DFT results

In experiments on NaCsS (P4/nmm), the volume is 30.43 Å³/atom (diffraction). MS-B86bl predicts that NaCsS in P-6m2, #187 has a volume of 34.4 A^3/atom.
r2SCAN meta-GGA predicts that CsBrF2 in Pnnm (at 8 GPa) has an ε_∞ (isotropic average) of 2.907 and a direction-averaged n(0) of 1.705.
BEEF-vdW predicts that SnLi2MgSSe3 in Cm, #8 has an electron effective mass of 0.28 m₀.
HSE06 hybrid DFT gives ThSF2 in Pmmn, #59 a formation enthalpy of -3.53 eV per atom.
AM05 gives ordered InGa0.5Al0.5Sb0.5As2.5 in Cm, #8 (uniaxially strained by +4.5% along [001]) a calculated lowest direct band-gap energy E_dir of 0.713 eV.
GGA-PBEsol gives Sr6SSe3Te2 in C2/m, #12 (remark: doubtful) an electron effective mass of 0.36 m₀.
GGA-PBEsol gives VLi2NaO4 in I-42m, #121 a volume of 11.3 A^3/atom.
r2SCAN meta-GGA gives Ir6CrTi in P4/mmm, #123 a lattice constant a of 5.413 angstrom, a c-axis lattice parameter of 3.831 angstrom, a density of 18.54 g/cm³, an average distance from each atom to its closest neighbor of 2.682 angstrom and an Ir–neighbour distance averaged over the 12 closest atoms of 2.707 angstrom.
PET-OMat-S (machine-learned potential) gives Zr4CSb2P in P-3m1, #164 (remark: without LO-TO splitting) a highest optical phonon frequency at Γ of 443 cm-1.
r2SCAN+SOC gives Ga2AuPt3Mg4 in C2, #5 (ε_biax = +2% in the (001) plane) a density of states N(E) averaged over approximately E_F ± 0.2 eV of 0.286 states/eV per atom, an elastic strain energy of 7.679 meV/atom and a direction-averaged in-plane stress σ_ip (positive for tension) of 3.364 GPa.
HSE12s+SOC predicts that YBaSb in P4/nmm, #129 has a density of states N(E) averaged over approximately E_F ± 0.2 eV of 0.589 states/eV per atom.
HSE06 hybrid DFT predicts that Ti2Si3C5 in R3m, #160 has a calculated lowest direct band-gap energy E_dir of 2.226 eV.